Calculations on InAl2Bi3 in P3m1, No. 156 with rVV10 yield a density of 7.934 g/cm³, a mean distance to the nearest neighbour of 3.122 Å, a lattice constant a of 3.453 Å, a lattice constant c of 16.13 Å and a mean distance from the Bi site to its first shell of neighbours of 3.470 Å.
Calculations on wurtzite InSb in P63mc, No. 186 with PBEsol yield a density of 5.668 g/cm³, a mean distance to the nearest neighbour of 2.821 Å, a lattice constant a of 4.599 Å, a lattice constant c of 7.567 Å and a shortest distance from In to another atom of 2.821 Å. Experiment gives InSb (F-43m) a density of 5.789 g/cm³ (single crystal, 293 K). Experiment gives InSb (P63mc) a = 4.571, c = 7.522 Å (nanostructure, X-ray diffraction).
With PBEsol, we obtain for BaPbRu2O6 in P4/nbm a density of 8.639 g/cm³, a mean distance to the nearest neighbour of 2.110 Å, a lattice constant a of 5.589 Å and a lattice constant c of 7.908 Å.
With PBE, we obtain for HfCrC2 in R-3m, No. 166 a density of 9.994 g/cm³, a mean distance to the nearest neighbour of 2.161 Å, a lattice constant a of 3.141 Å, a lattice constant c of 14.85 Å and a mean distance from the Cr site to its 6 nearest neighbours of 2.124 Å.
With PBEsol, we obtain for AgGaSSe in I212121, No. 24 a density of 5.267 g/cm³, a mean distance to the nearest neighbour of 2.390 Å, a lattice constant a of 5.694 Å, a lattice constant b of 5.879 Å, a lattice constant c of 10.87 Å and a mean distance from the Ag site to its 4 nearest neighbours of 2.555 Å.
With PBEsol, we obtain for SmRu3Si2 in P6/mmm, No. 191 a density of 8.817 g/cm³, a mean distance to the nearest neighbour of 2.541 Å, a lattice constant a of 5.556 Å, a lattice constant c of 3.591 Å and a mean distance from the Sm site to its 20 nearest neighbours of 3.306 Å.
Calculations on Au3InPd4 in P-3m1, No. 164 with PBEsol yield a density of 12.47 g/cm³, a mean distance to the nearest neighbour of 2.663 Å, a lattice constant a of 3.969 Å, a lattice constant c of 22.09 Å and a mean distance from the Pd site to its first shell of neighbours of 2.767 Å.
Calculations on SiSn in Pm-3m, No. 221 with PBE yield a density of 5.636 g/cm³, a mean distance to the nearest neighbour of 3.040 Å, a lattice constant a of 3.510 Å and a shortest distance from Sn to another atom of 3.040 Å.
Calculations on Ge2SnSe2Te in Imm2, No. 44 with PBEsol yield a density of 6.118 g/cm³, a mean distance to the nearest neighbour of 2.768 Å, a lattice constant a of 4.083 Å, a lattice constant b of 5.824 Å, a lattice constant c of 12.54 Å and a mean distance from the Ge site to its 6 nearest neighbours of 2.892 Å.
Calculations on CuAu2TeS3I in Cm, No. 8 with PBE yield a density of 5.819 g/cm³, a mean distance to the nearest neighbour of 2.381 Å, a lattice constant a of 10.22 Å, a lattice constant b of 7.468 Å, a lattice constant c of 6.259 Å and a β of the conventional cell of 105.1 °.
With r2SCAN, we obtain for SiSe2 in P6222, No. 180 a density of 3.244 g/cm³, a mean distance to the nearest neighbour of 2.298 Å, a lattice constant a of 6.715 Å, a lattice constant c of 7.316 Å and a mean distance from the Se site to its 2 nearest neighbours of 2.298 Å. As measured, SiSe2 (phase not stated) has a density of 3.665 g/cm³.
Calculations on CoRhAl in P3m1, No. 156 with PBEsol yield a density of 8.277 g/cm³, a mean distance to the nearest neighbour of 2.502 Å, a lattice constant a of 2.697 Å, a lattice constant c of 6.015 Å and a mean distance from the Rh site to its 12 nearest neighbours of 2.635 Å.
Calculations on VO2(B) (at a pressure of 3 GPa) with PBE yield a density of 4.069 g/cm³, a mean distance to the nearest neighbour of 1.809 Å and a shortest distance from V to another atom of 1.700 Å. Experiment gives VO2 (VO2(B), C2/m) at ambient pressure a density of 4.05 g/cm³.
Calculations on Ir5Ni3Ge4 in Pmm2, No. 25 with PBEsol yield a density of 14.71 g/cm³, a mean distance to the nearest neighbour of 2.451 Å, a lattice constant a of 3.976 Å, a lattice constant b of 5.323 Å, a lattice constant c of 7.613 Å and a mean distance from the Ir site to its first shell of neighbours of 2.720 Å.
Calculations on Sn3GeO8 in P3m1, No. 156 with PBE yield a density of 2.826 g/cm³, a mean distance to the nearest neighbour of 1.846 Å, a lattice constant a of 6.122 Å, a lattice constant c of 10.08 Å and a mean distance from the Ge site to its 4 nearest neighbours of 1.752 Å.
Calculations on WZrSi2 in Pmc21, No. 26 with PBE yield a density of 8.638 g/cm³, a mean distance to the nearest neighbour of 2.546 Å, a lattice constant a of 3.987 Å, a lattice constant b of 5.005 Å, a lattice constant c of 6.382 Å and a mean distance from the Zr site to its 7 nearest neighbours of 2.687 Å.